{"formula": "hexagonal NbRu₃", "sg": "P6₃/mmc", "experimental value": "NbRu3 (phase not stated): band gap = 0 eV (a metal, no gap)", "xc": "DFT-r2SCAN", "calculated band gap [eV]": 0.00}
{"formula": "PtPdNiAl", "sg": "Pmmm", "xc": "DFT-r2SCAN", "volume [Å³/atom]": 13.4}
{"formula": "rhombohedral RbScS₂", "sg": "R3m", "experimental value": "RbScS2 (R-3m): volume = 23.98 Å³/atom (293 K, diffraction)", "xc": "DFT-PBEsol", "volume [Å³/atom]": 23.6}
{"formula": "GeIBr", "sg": "P3m1", "case": "3 + 3 superlattice", "xc": "r2SCAN50", "calculated band gap [eV]": 4.09}
{"formula": "WC-type MoN", "sg": "P-6m2", "xc": "DFT-r2SCAN", "density of states within about 0.4 eV of the Fermi level [states/eV per atom]": 0.548}
{"formula": "rhombohedral CsRbKCu₃AsP", "sg": "R3m", "case": "(1+1) SL", "xc": "DFT-r2SCAN", "energy of formation [eV/atom]": -0.35}
{"formula": "orthorhombic Nb₂IrPtSi₂", "sg": "Pmc2₁", "case": "(1+1) SL", "xc": "DFT-r2SCAN", "mean distance from Ir to its 4 nearest neighbours [Å]": 2.415}
{"formula": "trigonal MoWAl₁₀", "sg": "P321", "case": "(2+2) SL", "xc": "DFT-r2SCAN", "density [g/cm³]": 5.030, "mean distance to the nearest neighbour [Å]": 2.734, "lattice constant a [Å]": 4.871, "lattice constant c [Å]": 17.66, "mean distance from W to its 12 nearest neighbours [Å]": 2.774, "mean distance from Mo to its 12 nearest neighbours [Å]": 2.773}
{"formula": "orthorhombic Pt₄CuAl₃", "sg": "Pmmm", "xc": "MACE-MPA-0 (machine-learned potential)", "bulk modulus [GPa]": 207}
{"formula": "orthorhombic CsKTlGaPb₂", "sg": "Pmm2", "case": "(1+1) SL", "xc": "AM05", "density of states within about 0.4 eV of the Fermi level [states/eV per atom]": 0.359}
{"formula": "tetragonal SrNiPdGaSi", "sg": "P4/nmm", "case": "(1+1) SL", "xc": "SevenNet-0 (machine-learned potential)", "shear modulus (Hill average) [GPa]": 18.89, "Young's modulus (Hill average) [GPa]": 52.86, "elastic constant C11 [GPa]": 112.0, "elastic constant C12 [GPa]": 64.15, "elastic constant C13 [GPa]": 80.66, "elastic constant C33 [GPa]": 121.8}
{"formula": "NiO₂", "case": "sheet", "xc": "PBEsol+DMFT", "calculated band gap [eV]": 1.50}
{"formula": "delafossite CuAlO₂", "sg": "R-3m", "xc": "DFT-HSE06", "median energy of the optical transitions [eV]": 6.993}
{"formula": "scheelite-type CaMoO4", "sg": "I41/a", "experimental value": "volume = 12.99 Å³/atom (298 K, diffraction)", "xc": "PET-OMAD-S+D3(BJ) (machine-learned potential)", "volume [Å³/atom]": 12.4}
{"formula": "tetragonal Zr₃Cu₂In", "sg": "P4/mmm", "xc": "DFT-PBEsol", "energy of formation [eV/atom]": -0.22}
{"formula": "Si", "sg": "P43212", "experimental value": "Si (Fd-3m): refractive index = 3.4 (rounded)", "xc": "DFT-HSE06", "onset of strong absorption (10 per μm) [eV]": 2.396, "reflectance at 589 nm [%]": 46.27, "refractive index at 589 nm": 5.253, "extinction coefficient at 589 nm": 0.064, "refractive index at 193 nm": 1.109, "extinction coefficient at 193 nm": 3.034}
{"formula": "cubic Ti₃Sn", "sg": "Pm-3m", "xc": "DFT-PBEsol", "density of states within about 0.4 eV of the Fermi level [states/eV per atom]": 1.470}
{"formula": "monoclinic LaZrCo₂SiGe", "sg": "P2/m", "case": "(1+1) SL", "xc": "DFT-r2SCAN", "volume [Å³/atom]": 18.1}
{"formula": "tetragonal BaCaAu₆Ga₂", "sg": "P4mm", "case": "(2+2) SL", "xc": "DFT-PBEsol", "density of states within about 0.4 eV of the Fermi level [states/eV per atom]": 0.419}
{"formula": "tetragonal CaYSeS", "sg": "P4/mmm", "case": "(1+1) SL", "xc": "DFT-HSE06", "energy of formation [eV/atom]": -2.13}
{"formula": "tetragonal Mn₄Co₂SnSi", "sg": "P-4m2", "case": "(1+1) SL", "xc": "MACE-MPA-0 (machine-learned potential)", "shear modulus (Hill average) [GPa]": 69.23, "Young's modulus (Hill average) [GPa]": 175.9, "Poisson's ratio (Hill average)": 0.270, "longitudinal speed of sound in a polycrystal [km/s]": 5.185, "transverse speed of sound in a polycrystal [km/s]": 2.909, "elastic Debye temperature [K]": 417.6}
{"formula": "monoclinic CaZnP", "sg": "C2/m", "xc": "SCAN", "volume [Å³/atom]": 20.9}
{"formula": "orthorhombic RbKO₂", "sg": "Aem2", "case": "(1+1) SL", "xc": "mBEEF", "remark": "doubtful", "hole mass (harmonic mean over directions) [m_e]": 8.345}
{"formula": "NiTe", "case": "sheet, parallel bilayer, Te-on-Ni stacking", "xc": "vdW-DF2", "remark": "doubtful", "work function [eV]": 5.00}